Simulation summary

At the DFT-PBEsol level, Cs2YAsSe (P-6m2, hexagonal) shows a mean atomic volume of 42.6 Å3/atom.
At the PET-OMAD-S (machine-learned potential) level, SiSn (P63/mmc, hexagonal) (remark: without LO-TO splitting) shows an ω_max(Γ) of 434 cm⁻¹.
At the DFT-PBE level, CuAu-ordered Ga2SbAs (P-4m2, tetragonal) shows a lowest q = 0 optical phonon frequency ν_opt (minus sign if imaginary) of 59.98 cm⁻¹.
At the DFT-PBEsol level, LaNdCuO4 (I4mm, tetragonal) shows a net spin moment of 0.38 μB/atom.
According to r2SCAN+rVV10, Co10Pt5Ni (Pm, monoclinic) has a calculated band-gap energy of 0.00 eV.
According to EAM (force field), TaW (Cmmm) has a lowest q = 0 optical phonon frequency ν_opt (minus sign if imaginary) of 100.8 cm⁻¹.
At the DFT-PBE level, a 2D sheet of HfTiSe2Te2 (+1% uniaxial strain along a shortest lattice vector) shows a strain energy E_s of 0.320 meV per atom and an in-plane uniaxial stress (+ tensile, − compressive) of 0.455 N/m.
At the SCAN level, AlIn3As4 (Cm, monoclinic) shows a calculated band-gap energy of 0.43 eV.
At the DFT-PBE level, ScGaN2 (C2/m, monoclinic) (on the lattice of ScInN2) shows a calculated minimum direct band gap of 0.759 eV.
At the DFT-PBE level, ZnPdO2 (Pmna, orthorhombic) (+1% biaxial strain in the (010) plane) shows a CBM effective mass of 0.50 m_0.
At the DFT-r2SCAN level, manganese bismuth (P63/mmc, hexagonal) (+2.4% biaxial strain in the (0001) plane, other dimensions held) shows a density of electronic states g(E) within roughly 0.2 eV on either side of the Fermi level of 0.390 states/eV per atom, a mean Fermi velocity ⟨v_F⟩ of 5.802 10⁵ m/s, a DOS spin polarization near E_F of -2.45 % and a highest spin magnetic moment among all atomic sites of 3.872 μB. As measured, unstrained MnBi (P63/mmc) has an ordered moment of 4.18 μB (for Mn, 10 K, neutron powder diffraction).
At the PET-OMat-S+D3(BJ) (machine-learned potential) level, sphalerite zinc telluride (+2% biaxial strain in the (111) plane) shows a strain energy E_s of 6.291 meV per atom and a mean in-plane stress σ_∥ (positive = tensile) of 1.815 GPa.
At the DFT-PBEsol level, ZrWMo2N4 (P2/m) (+3% uniaxial strain along [010]) shows a density of electronic states g(E) within roughly 0.2 eV on either side of the Fermi level of 0.448 states/eV per atom, a strain energy E_s of 11.28 meV per atom and a σ_uniaxial (tensile > 0) of 11.44 GPa.
According to PET-OMAD-S (machine-learned potential), Tl3Mg (P63/mmc, hexagonal) has a mean atomic volume of 26.5 Å3/atom.
According to DFT-PBEsol, ScBi2GaO6 (R-3, rhombohedral) has a hole effective mass m_h* harmonically averaged over directions of 1.624 m_0, a G_H of 66.13 GPa, an E_VRH of 166.4 GPa, a C11 of 246.0 GPa and a C12 of 96.81 GPa.
At the DFT-r2SCAN level, NbZrCN (R3m, rhombohedral) shows an enthalpy of formation of -1.29 eV atom⁻¹.
At the revTPSS level, SrNbO3 (Pnma) shows a density of electronic states g(E) within roughly 0.4 eV on either side of the Fermi level of 0.267 states/eV per atom.
According to DFT-PBE, wurtzite InN (P63mc) (+1.5% biaxial strain in the (0001) plane, other dimensions held) has a strain energy E_s of 5.816 meV per atom and a mean in-plane stress σ_∥ (positive = tensile) of 4.164 GPa.
At the DFT-HSE06 level, a 2D sheet of copper monoselenide shows a calculated band-gap energy of 0.00 eV.
At the GFN1-xTB (tight binding) level, B3NP2 (P3m1) shows a CBM effective mass of 0.49 m_0.
At the DFT-PBEsol level, Co4GeSi3 (R3, rhombohedral) (remark: doubtful: it includes the strain energy of another functional's geometry) shows an enthalpy of formation of -0.50 eV atom⁻¹.
At the r2SCAN+rVV10 level, NbCo2Ru (P4/mmm, tetragonal) shows an enthalpy of formation of -0.01 eV atom⁻¹.
According to DFT-HSE06, a 2D sheet of germanium monoselenide has an ionisation energy of 4.63 eV.
At the revPBE level, double perovskite Ba2NiMoO6 (Fm-3m) (remark: not the ground state) shows a highest spin magnetic moment among all atomic sites of 1.622 μB. Measurements on it find an ordered moment of 2.04 μB (for Ni, neutron powder diffraction).